Compound	Symmetry	System	Method	Calculated band gap E_g [eV]	measured
Br2 Cd1 Hg1 I2	P-4m2	-0.5% axial strain in the [110] direction	B3LYP	2.45	-
monoclinic zirconium(IV) oxide	P21/c	-	HSE06	5.22	band gap 5.5 eV
L12 NbZn3	Pm-3m	-	LDA	0.00	-
B2 nickel monoaluminide	-	+2% uniaxial deformation along [111], cell otherwise fixed	PBE	0.00	unstrained NiAl (CsCl structure, Pm-3m): band gap 0 eV (metallic, no gap)
4H-elemental silicon	P63/mmc	+3% isotropic strain within the (11-20) plane	PBE0	1.57	unstrained Si (diamond cubic, Fd-3m): band gap 1.17 eV (0 K, literature experimental gap versus temperature)
Ag1 Au3 In1	P3m1	-1% isotropic strain within the (0001) plane	PBE	0.00	-
Cu1 Ni1 Pd1 Sn1	F-43m	in the AgCuNiSn lattice	PBEsol	0.00	-
In1 Li2 Mg1	Fm-3m	-	MS2	0.00	-
Hf1 Mo1 N4 Nb2	P2/m	-	LAK	0.00	-
Sr	Im-3m	-	PBEsol	0.00	Sr (fcc, Fm-3m): band gap 0 eV (a metal, no gap)
β-Sn3N4	P63/m	-4.5% uniaxial strain along [0001]	PBE0@PBE	1.91	unstrained Sn3N4 (γ, spinel, Fd-3m): band gap 1.55 eV
lead niobate	R3	+0.5% isotropic strain within the (0001) plane	PBE0@PBE	5.17	-
Hg2 Te3 Zn1	C2	+1% uniaxial deformation along [001], cell otherwise fixed	PBE0@PBE	1.43	-
hexagonal zinc telluride	P63mc	-1% axial strain in the [0001] direction	r2SCAN	1.91	ZnTe (P63mc): band gap 2.3 eV (nanostructure, micro-photoluminescence of single nanowires at room temperature)
Si6GeC5	P31m	-	SCAN	1.81	-
Cr1 N3 Nb1 Ta1	Imm2	-	MS2	0.00	-
Hg1 Se1 Te1 Zn1	R3m	-1% axial strain in the [0001] direction	PBE0	1.12	-
Al2 La1 Lu1 O6	P4/mmm	-	PBE	3.10	-
GeSiS4	I-4	+2% biaxial strain in the (001) plane, other dimensions held	HSE06@PBE	3.51	-
Ga1 In1 P2	P3m1	-	PBE	0.56	Ga0.5In0.5P (alloy, F-43m): band gap 1.85 eV (direct)
L10 PtNi	P4/mmm	under 8 GPa pressure	AM05	0.00	Pt0.5Ni0.5 (alloy, disordered fcc, Fm-3m) at ambient pressure: band gap 0 eV (a metal, no gap)
Hf3 N4 Zr3	Cm	-1% axial strain in the [001] direction	PBEsol	0.00	-
gamma-YPS	-	-	HSE06@PBE	6.69	-
Cd1 O2 Sn1	P4/nmm	-	rev-vdW-DF2	0.99	-